Simulation summary

With SevenNet-0 (machine-learned potential), we obtain for CdHgZn2S4 in No. 156 a K0 of 56 GPa.
With GGA-PBE, we obtain for LiMo3O4 in No. 65 (under an applied pressure of 20 GPa) a mean density of states in a window of roughly ±0.2 eV centred on EF of 0.431 states/eV per atom.
Calculations on PbSnSe2 in No. 166 (with the lattice vectors of PbSnS2) with GGA-PBE yield a calculated bandgap of 0.0 eV.
With r²SCAN+D3(BJ), we obtain for Cd3Br4Cl2 in No. 2 ((100) biaxial strain, ε = -3.6%) a calculated bandgap of 3.7 eV.
With PBE+D3(BJ), we obtain for WMoS4 in No. 187 (+2% strain along [11-20], no Poisson relaxation) (remark: doubtful) an average electron effective mass of 0.67 m0.
Calculations on FeAlO3 in R32 (at 6 GPa) with r²SCAN yield a largest single-site spin moment (m_max) of 3.763 Bohr magnetons.
With HSE06@PBE, we obtain for SnGeSi2O8 in No. 44 (under an applied pressure of 5 GPa) a calculated direct gap Eg,dir of 4.723 eV.
With rSCAN, we obtain for Co2GeSi in No. 4 a mean density of states in a window of roughly ±0.4 eV centred on EF of 0.415 states/eV per atom.
Calculations on a freestanding sheet of GaTe (strained +2% along both in-plane axes) with SevenNet-0+D3(BJ) (machine-learned potential) yield a ΔE vs. the undeformed cell of 5.956 meV atom⁻¹ and an average in-plane stress (tensile positive) of 1.267 N/m.
Calculations on B2 RuAl in No. 221 (under an applied pressure of 6 GPa) with SCAN yield a volume of 13 Å³ per atom. In experiments on RuAl (Pm-3m) at ambient pressure, the volume is 13.39 Å³/atom (diffraction).
Calculations on SrCa2F6 in I4/mmm (+1.5% uniaxial strain along [100]) with r²SCAN yield a calculated bandgap of 7.7 eV.
Calculations on rock-salt LaSe in Fm-3m with SCAN yield a mean density of states in a window of roughly ±0.2 eV centred on EF of 0.580 states/eV per atom and an average Fermi velocity of 7.148 10⁵ m/s.
With GGA-PBEsol, we obtain for Sc2InGaO6 in No. 1 (P1-type order, 57% pairs of dissimilar atoms) a hole effective mass (harmonic mean over directions) of 2.562 m0.
With PBE+D3(BJ), we obtain for VNbSe4 in No. 187 ((0001) biaxial strain, ε = -1.6%) a volume of 20 Å³ per atom.
With GGA-PBEsol, we obtain for LaHfNO2 in No. 51 a hole effective mass (harmonic mean over directions) of 0.580 m0.
With GGA-PBE, we obtain for In3GaSb4 in No. 160 (+0.75% [0001] uniaxial strain) a ΔE vs. the undeformed cell of 0.363 meV atom⁻¹ and a uniaxial stress (tension positive) of 0.462 GPa.
Calculations on Sn2Ge3Si3 in Cm (-0.8% uniaxial strain along [001]) with r²SCAN yield an a-axis length of 13.70 Å, a b of 4.086 Å, a c of 7.078 Å, a volumetric mass density of 4.593 g/cm³, a mean nearest-neighbour (NN) spacing of 2.467 Å and a shortest Sn nearest-neighbour distance of 2.559 Å.
With LDA, we obtain for PtSeTe in P-3m1 (P-3m1 order with 25% unlike pairs) (remark: doubtful: it includes the strain energy of another functional's geometry) an energy relative to the P-3m1 ordering with 50% unlike pairs of 13.40 meV atom⁻¹.
Calculations on PtCoGeSi in No. 11 with r²SCAN yield a mean density of states in a window of roughly ±0.2 eV centred on EF of 0.178 states/eV per atom.
With PET-OMAD-S (machine-learned potential), we obtain for PbZrS3 in No. 62 ((010) biaxial strain, ε = -1.2%) a ΔE vs. the undeformed cell of 1.385 meV atom⁻¹ and an avg. in-plane stress (+ = tension) of -0.815 GPa.
With SevenNet-l3i5 (machine-learned potential), we obtain for CsAgO in No. 139 (initial symmetry I-4m2) a total energy with respect to the I4/mmm structure of 0.00 meV atom⁻¹.
With GGA-PBEsol, we obtain for La2Bi in No. 139 ((001) biaxial strain, ε = +1.5%) a mean density of states in a window of roughly ±0.2 eV centred on EF of 1.387 states/eV per atom, a ΔE vs. the undeformed cell of 3.785 meV atom⁻¹ and an avg. in-plane stress (+ = tension) of 1.349 GPa.
With GGA-PBEsol, we obtain for LaCu2 in P6/mmm (at 1.5 GPa) an in-plane ρλ product of 9.383 10⁻¹⁶ Ω m² and a product of resistivity and electron mean free path along the c direction of 15.49 10⁻¹⁶ Ω m².
With PET-MAD-S 1.6 (machine-learned potential), we obtain for a freestanding sheet of TaMoSe4 (ΔL/L0 = +3% along the in-plane direction orthogonal to a shortest lattice vector, other dimensions clamped) a lowest optical phonon frequency at Γ (imaginary shown as negative) of 91.38 1/cm.